Simulation summary

ZrSiO4 (P2); AM05 (remark: doubtful: it includes the strain energy of another functional's geometry); ΔHf: -2.92 eV atom⁻¹; vs experimental value: ZrSiO4 (zircon, I41/amd): formation enthalpy -3.51 eV/atom (298 K)
TaNb2SbO10 (P4mm); SevenNet-l3i5 (machine-learned potential) (remark: without LO-TO splitting); highest phonon wavenumber at q = 0 (without LO–TO splitting): 974 cm-1
InSe, atomically thin sheet; PBE; lowest q = 0 optical phonon frequency ν_opt (minus sign if imaginary): 32.46 cm-1
Cr2F5 (C2/c), uniaxially strained by -1.5% along [010]; PET-OMat-S (machine-learned potential); volume per atom: 13.5 Å³/atom; vs experimental value: unstrained Cr2F5 (C2/c): volume 12.87 Å³/atom (diffraction)
Heusler MnRu2Si (Fm-3m), -1.5% biaxial strain in the (001) plane; r²SCAN; density of electronic states g(E) within roughly 0.2 eV on either side of the Fermi level: 0.511 states/eV per atom; average band velocity magnitude at EF: 3.820 10⁵ m/s; spin polarisation in the vicinity of the Fermi level: 88.69 %; maximum atom-resolved spin moment: 3.320 Bohr magnetons
SnSiO4 (P2), uniaxially strained by -1.5% along [010]; PBEsol; volume per atom: 13.8 Å³/atom
MoAl2 (P4/mmm); r²SCAN; density of electronic states g(E) within roughly 0.2 eV on either side of the Fermi level: 0.459 states/eV per atom; average band velocity magnitude at EF: 4.435 10⁵ m/s
In3AlN4 (Pm), +0.75% biaxial strain in the (100) plane; r2SCAN+D4; hole conductivity effective mass (directional harmonic mean): 0.275 m0